With HSE, we obtain for the Ir-Ag-Cu compound IrAg₂Cu₃ in P2/m a near-Fermi-level density of states (DOS, window half-width ≈ 0.2 eV) of 0.392 states/eV per atom.
With optB88-vdW, we obtain for ordered CdS₀.₇₅Se₀.₂₅ in I4/mmm a near-Fermi-level density of states (DOS, window half-width ≈ 0.2 eV) of 0.202 states/eV per atom.
With r2SCAN+SOC, we obtain for the Ti-Re compound Ti₅Re₃ in P4/mmm a near-Fermi-level density of states (DOS, window half-width ≈ 0.2 eV) of 1.141 states/eV per atom.
Calculations on the Y-Mn-Pb compound YMn₂Pb₂ in I4/mmm with HSE (remark: not the ground state) yield a near-Fermi-level density of states (DOS, window half-width ≈ 0.2 eV) of 0.379 states/eV per atom, a spin polarization ratio near the Fermi energy of 5.50 % and a largest local spin magnetic moment μ_spin of 4.415 Bohr magnetons.
Calculations on ordered Si₀.₅Ge₀.₂₅Sn₀.₂₅ in P3m1 with WC yield a near-Fermi-level density of states (DOS, window half-width ≈ 0.2 eV) of 0.138 states/eV per atom.
With GGA-PBEsol, we obtain for Ti4PtLi in P4/mmm a near-Fermi-level density of states (DOS, window half-width ≈ 0.2 eV) of 0.557 states/eV per atom, a shear modulus (VRH average) of 40.30 GPa, a Young's modulus (Voigt–Reuss–Hill average) of 102.5 GPa, a C11 of 148.4 GPa, a C12 of 47.38 GPa and a C13 of 64.91 GPa.
With HISS, we obtain for the Ta-V-Mo compound TaV₂Mo₅ in I4/mmm a near-Fermi-level density of states (DOS, window half-width ≈ 0.2 eV) of 0.446 states/eV per atom.
Calculations on the V-Co compound VCo₅ in Cmmm with r²SCAN (remark: doubtful) yield a near-Fermi-level density of states (DOS, window half-width ≈ 0.2 eV) of 0.789 states/eV per atom, a spin polarization ratio near the Fermi energy of -64.04 % and a largest local spin magnetic moment μ_spin of 1.794 Bohr magnetons.
Calculations on Y2CuIn in Fm-3m with HSE yield a near-Fermi-level density of states (DOS, window half-width ≈ 0.2 eV) of 0.529 states/eV per atom, an average Fermi velocity of 3.434 10⁵ m/s, a shear modulus (VRH average) of 36.50 GPa, a Young's modulus (Voigt–Reuss–Hill average) of 92.24 GPa, a C11 of 103.2 GPa and a C12 of 46.03 GPa.
With r2SCAN+SOC, we obtain for WMo4 in C2/m a near-Fermi-level density of states (DOS, window half-width ≈ 0.2 eV) of 0.548 states/eV per atom.
Calculations on ZrAgAu4 in F-43m (on the lattice of ZrAgCu4) with vdW-DF-C09 yield a near-Fermi-level density of states (DOS, window half-width ≈ 0.2 eV) of 0.355 states/eV per atom.
Calculations on the molybdenum iron aluminum nitride MoFe₂AlN in P4/mmm with mBEEF yield a near-Fermi-level density of states (DOS, window half-width ≈ 0.2 eV) of 0.447 states/eV per atom, a spin polarization ratio near the Fermi energy of -73.87 % and a largest local spin magnetic moment μ_spin of 2.161 Bohr magnetons.
Calculations on the Ti-Mo compound Ti₃Mo₅ in Cmmm with r²SCAN yield a near-Fermi-level density of states (DOS, window half-width ≈ 0.2 eV) of 1.236 states/eV per atom.
Calculations on the Ba-Pd compound BaPd₂ in P6/mmm with HSE yield a near-Fermi-level density of states (DOS, window half-width ≈ 0.2 eV) of 0.198 states/eV per atom, an average Fermi velocity of 5.824 10⁵ m/s, a shear modulus (VRH average) of 17.17 GPa, a Young's modulus (Voigt–Reuss–Hill average) of 46.52 GPa, a C11 of 95.98 GPa and a C12 of 64.68 GPa.
Calculations on the Mg-Hf-Pt-Zn compound MgHfPtZn in F4̄3m (-0.75% biaxial strain in the (001) plane) with TM yield a near-Fermi-level density of states (DOS, window half-width ≈ 0.2 eV) of 0.435 states/eV per atom, an average Fermi velocity of 4.211 10⁵ m/s, an E_strained − E_unstrained of 0.665 meV/atom and an average in-plane normal stress (+ tensile, − compressive) of -0.747 GPa.
With HSE, we obtain for the Y-Cu-Ag compound Y₃Cu₂Ag in P4/mmm (on the lattice of Y3Au2Ag) a near-Fermi-level density of states (DOS, window half-width ≈ 0.2 eV) of 0.535 states/eV per atom.
Calculations on the scandium tantalum carbide ScTaC₂ in R3̄m (on the lattice of YTaC2) with LDA (VWN) yield a near-Fermi-level density of states (DOS, window half-width ≈ 0.2 eV) of 0.163 states/eV per atom and an average Fermi velocity of 5.930 10⁵ m/s.
With GGA-PBEsol, we obtain for ordered Zr₁.₅Ti₀.₅InC in P3m1 a near-Fermi-level density of states (DOS, window half-width ≈ 0.2 eV) of 0.291 states/eV per atom, a shear modulus (VRH average) of 91.58 GPa, a Young's modulus (Voigt–Reuss–Hill average) of 222.3 GPa, a C11 of 270.7 GPa, a C12 of 66.51 GPa and a C13 of 64.20 GPa.
Calculations on the yttrium titanium boride YTiB₄ in Immm with mBEEF yield a near-Fermi-level density of states (DOS, window half-width ≈ 0.2 eV) of 0.236 states/eV per atom.
With LDA, we obtain for the Mg-Y-Ru compound Mg₂YRu₂ in I4/mmm a near-Fermi-level density of states (DOS, window half-width ≈ 0.2 eV) of 1.389 states/eV per atom and a largest local spin magnetic moment μ_spin of 0.014 Bohr magnetons.
Calculations on PdCu2 in Fd-3m with LDA yield a near-Fermi-level density of states (DOS, window half-width ≈ 0.2 eV) of 0.344 states/eV per atom.
With r²SCAN, we obtain for NbWTiC3 in P3m1 a near-Fermi-level density of states (DOS, window half-width ≈ 0.2 eV) of 0.441 states/eV per atom.
With BLYP, we obtain for hexagonal MgB₂ a near-Fermi-level density of states (DOS, window half-width ≈ 0.2 eV) of 0.240 states/eV per atom and an average Fermi velocity of 7.977 10⁵ m/s.
With rSCAN, we obtain for the La-Sc-Ir compound LaScIr in P4/nmm a near-Fermi-level density of states (DOS, window half-width ≈ 0.2 eV) of 1.099 states/eV per atom.
With GGA-PBEsol, we obtain for InAlBi2 in Pmmn (on the lattice of InAlSb2) a near-Fermi-level density of states (DOS, window half-width ≈ 0.2 eV) of 0.395 states/eV per atom.
Calculations on Ba2LiAuAs2 in P-6m2 (+2% biaxial strain in the (10-10) plane) with r²SCAN yield a near-Fermi-level density of states (DOS, window half-width ≈ 0.2 eV) of 0.021 states/eV per atom, an E_strained − E_unstrained of 6.237 meV/atom and an average in-plane normal stress (+ tensile, − compressive) of 1.780 GPa.
Calculations on the titanium tantalum zinc carbide TiTaZnC in R3m with LDA yield a near-Fermi-level density of states (DOS, window half-width ≈ 0.2 eV) of 0.676 states/eV per atom and an average Fermi velocity of 3.038 10⁵ m/s.
Calculations on the potassium palladium phosphide KPd₂P₂ in I4/mmm with rVV10 yield a near-Fermi-level density of states (DOS, window half-width ≈ 0.2 eV) of 0.512 states/eV per atom.
With r²SCAN, we obtain for the cobalt palladium phosphide CoPdP in P4/nmm a near-Fermi-level density of states (DOS, window half-width ≈ 0.2 eV) of 0.253 states/eV per atom.
With LDA, we obtain for the Co-Ni compound CoNi₃ in R3̄m a near-Fermi-level density of states (DOS, window half-width ≈ 0.2 eV) of 1.314 states/eV per atom, an average Fermi velocity of 2.760 10⁵ m/s, a spin polarization ratio near the Fermi energy of -72.99 % and a largest local spin magnetic moment μ_spin of 1.594 Bohr magnetons. As measured, CoNi3 (alloy, Fm-3m) has an ordered moment of 1.9 μB (for Co, neutron diffuse scattering).
With GGA-PBEsol, we obtain for SrCuO2 in Cmcm (+2.4% shear strain between [010] and [001]) a near-Fermi-level density of states (DOS, window half-width ≈ 0.2 eV) of 0.169 states/eV per atom, an E_strained − E_unstrained of 1.865 meV/atom and a shearing stress of 1.774 GPa.
With rSCAN, we obtain for the Ta-Mo-W compound TaMoW₂ in Fm3̄m (remark: doubtful) a near-Fermi-level density of states (DOS, window half-width ≈ 0.2 eV) of 0.368 states/eV per atom.